Simulation summary

| formula | symmetry | case | theory | remark | result | lab value |
|---|---|---|---|---|---|---|
| InSbPAs | #25 | - | GGA-PBE | - | mean atomic volume 24.6 Å^3/atom | - |
| WO3 | Pm-3m | - | GGA-PBE | doubtful | calculated density 6.873 g/cm³ | WO3 (P21/c): density 7.16 g/cm³ (crystalline, approximate) |
| MgAg2SiS4 | I-4 | - | MS2 | - | hole eff. mass (directional harmonic avg.) 1.188 mₑ | - |
| MoFe2 | #194 | (10-10)-plane biaxial strain: +1% | PET-OMat-S (machine-learned potential) | - | strain-induced change in total energy 2.483 meV atom⁻¹; ⟨σ∥⟩ (tension positive) 3.204 GPa | - |
| CrTiHfN3 | P3m1 | - | SevenNet-l3i5 (machine-learned potential) | - | polycrystalline shear modulus in the Voigt-Reuss-Hill approximation 66.24 GPa; Young's modulus (Voigt–Reuss–Hill average) 178.5 GPa; second-order elastic constant C11 296.9 GPa; second-order elastic constant C12 172.1 GPa; second-order elastic constant C13 153.3 GPa; second-order elastic constant C33 226.1 GPa | - |
| Ta3HfO8 | #47 | -1.5% uniaxial deformation along [010] | PET-MAD-S 1.6 (machine-learned potential) | - | mean atomic volume 11.8 Å^3/atom | - |
| RuCoNa2O4 | #12 | (100)-plane biaxial strain: +2.4% | r²SCAN | - | total magnetic moment per atom 0.62 μ_B/atom | - |
| ZnMg4S5 | #12 | - | GGA-PBEsol | - | me* 0.34 mₑ | - |
| ZnAgCu2 | #225 | - | PET-OMAD-S (machine-learned potential) | - | mean atomic volume 13.2 Å^3/atom | - |
| ZrHfLaNaO6 | #82 | - | MACE-MPA-0 (machine-learned potential) | - | mean atomic volume 13.7 Å^3/atom | - |
| ZrHfGe4Si2O16 | #12 | (001)-plane biaxial strain: -1.5% | GGA-PBEsol | - | lattice constant a 8.762 Å; length of lattice vector b 5.762 Å; length of lattice vector c 10.14 Å; calculated density 6.256 g/cm³; average nearest-neighbor distance 1.865 Å; minimum distance from Ge to its nearest neighbors 1.875 Å | - |
| SnVSe2S2 | #156 | -4.5% uniaxial deformation along [1-100] | PBE+D3(BJ) | - | mean atomic volume 20.7 Å^3/atom | - |
| BiV2LaO6 | #155 | - | GGA-PBEsol | - | calculated density 7.779 g/cm³; average nearest-neighbor distance 2.056 Å; lattice constant a 5.549 Å; length of lattice vector c 13.11 Å; mean distance between the vanadium site and the 6 closest atoms 1.980 Å | - |
| Mg3SSeTe | #156 | - | GGA-PBEsol | - | calculated lowest direct bandgap 1.415 eV | - |
| rock-salt yttrium monosulfide | - | - | MACE-MPA-0 (machine-learned potential) | - | polycrystalline longitudinal sound velocity 5.702 km s⁻¹; transverse elastic wave velocity in the polycrystal 3.184 km s⁻¹; Debye characteristic temperature from elastic data 381.0 K | longitudinal speed of sound 5.794 km/s (single crystal, isotropic average of ultrasonic single-crystal elastic constants), transverse speed of sound 3.181 km/s (NaCl type, polycrystal), Debye temperature 358 K (single crystal, calorimetric, low-temperature specific heat) |
| rock-salt calcium selenide | #225 | - | HSE06@PBE | - | calculated band gap 3.17 eV | band gap 3.85 eV (NaCl type, single crystal, 2 K, indirect, X conduction band to Gamma valence band) |
| Cd2LiGe | F-43m | at 3 GPa | r²SCAN | - | mean atomic volume 18.5 Å^3/atom | - |
| yttrium oxide | #167 | (11-20)-plane biaxial strain: -2.4% | PET-OMat-S (machine-learned potential) | - | mean atomic volume 14.3 Å^3/atom | unstrained Y2O3 (Ia-3): volume 14.81 Å³/atom (diffraction) |
| zirconium silicate | #3 | - | r²SCAN | - | mean distance between the zirconium site and the 4 closest atoms 1.953 Å | - |
| AlBNAs | #25 | in the GaBNAs lattice | LDA | - | calculated band gap 0.00 eV | - |
| TiPdSi2 | Pmc21 | +2% biaxial strain in the (010) plane | GGA-PBE | - | mean atomic volume 15.1 Å^3/atom | - |
| ScGe2SbTe5 | P3m1 | - | GGA-PBE | - | calculated band gap 0.42 eV | - |
| WSe3 | P4/ncc | - | GFN1-xTB (tight binding) | - | mean atomic volume 26.1 Å^3/atom | - |
| PtHg4 | Im-3m | - | r²SCAN | - | lattice constant a 6.303 Å; calculated density 13.23 g/cm³; average nearest-neighbor distance 2.729 Å | a = 6.186 Å (diffraction) |
| AlGaP2 | #115 | - | PBE+D3(BJ) | without LO-TO splitting | highest phonon wavenumber at q = 0 (without LO–TO splitting) 441 cm⁻¹ | - |
| Al2YLaO6 | #123 | - | GGA-PBE | - | formation energy per atom -3.20 eV atom⁻¹ | - |
| SnMgTe2 | P-6m2 | at 2 GPa | rev-vdW-DF2 | - | lattice constant a 4.422 Å; length of lattice vector c 17.21 Å; calculated density 4.538 g/cm³; average nearest-neighbor distance 2.793 Å; minimum distance from Mg to its nearest neighbors 2.667 Å; distance from magnesium to the furthest atom in its first coordination sphere 2.861 Å | - |
| γ-titanium monohydride | #131 | - | GGA-PBE | - | lattice constant a 2.947 Å; length of lattice vector c 4.595 Å; calculated density 4.067 g/cm³; average nearest-neighbor distance 1.868 Å | - |
| Sn2CGe | P-4m2 | - | LDA | - | mean atomic volume 20.6 Å^3/atom | - |
| Sn4Ni3 | #12 | (010)-plane biaxial strain: -0.8% | PET-OMAD-S (machine-learned potential) | - | mean atomic volume 17.3 Å^3/atom | unstrained Sn4Ni3 (C2/m): volume 17.86 Å³/atom (diffraction) |
| VTiC2 | #166 | applied [1-100]–[0001] shear of +3.38% | GGA-PBEsol | - | DOS within ~0.2 eV of EF 0.421 states/eV per atom; average vF 4.022 10⁵ m/s | - |
| gallium(II) sulfide | #186 | applied [1-100]–[11-20] shear of +3.38% | PBE+D3(BJ) | - | hole eff. mass (directional harmonic avg.) 0.403 mₑ; strain-induced change in total energy 3.200 meV atom⁻¹; shear stress 1.413 GPa | - |